PET-MAD-S 1.6 (machine-learned potential) run on rhombohedral indium sesquioxide finished: V/N = 12.7 Å^3/atom [experiment: volume 12.61 Å³/atom (diffraction)]
PET-OMat-S (machine-learned potential) run on monoclinic Ge₂BiSb₃Te₄Se₄ (Cm) finished: V/N = 31.9 Å^3/atom
PET-OMat-S (machine-learned potential) run on tetragonal AgCuAl₂ (P4mm) finished: V/N = 15.3 Å^3/atom
DFT-r2SCAN run on orthorhombic ordered Zr₀.₅Ti₀.₅O₂ (Pmn2₁) finished: V/N = 18.9 Å^3/atom
DFT (LDA) run on orthorhombic Nb₈C₅N (Cmmm) finished: V/N = 12.1 Å^3/atom
DFT-PBE run on MgCd4Te5 (Imm2) finished: V/N = 36.0 Å^3/atom
SevenNet-0+D3(BJ) (machine-learned potential) run on monoclinic ZrTi₃S₇O (Cm) finished: V/N = 19.5 Å^3/atom
MACE-MPA-0+D3(BJ) (machine-learned potential) run on rhombohedral In₂AlGaZn₂O₈ (R3m) finished: V/N = 11.7 Å^3/atom
DFT-PBEsol run on ThCr2Si2-type BaPd₂As₂ finished: V/N = 20.7 Å^3/atom
PET-OMat-S (machine-learned potential) run on orthorhombic ordered W₀.₇₅Mo₀.₂₅ (Cmmm) finished: V/N = 16.1 Å^3/atom
r²SCAN+D3(BJ) run on chalcopyrite BeSnP₂ finished: V/N = 19.6 Å^3/atom
MACE-MPA-0 (machine-learned potential) run on Sc3AlO6 (R3) finished: V/N = 11.1 Å^3/atom
DFT-PBEsol run on tetragonal ordered Ta₀.₅Nb₀.₅C (P4/mmm) finished: V/N = 11.0 Å^3/atom
rigid-ion Morse (force field) run on rhombohedral Mg₂SiGeO₆ (R3) finished: V/N = 9.6 Å^3/atom
optB88-vdW run on wurtzite CdTe (P63mc) finished: V/N = 36.5 Å^3/atom [experiment: CdTe (F-43m): volume 34.01 Å³/atom (diffraction)]
PET-OMat-S (machine-learned potential) run on monoclinic SnGe₂Te₃ (Cm) finished: V/N = 30.4 Å^3/atom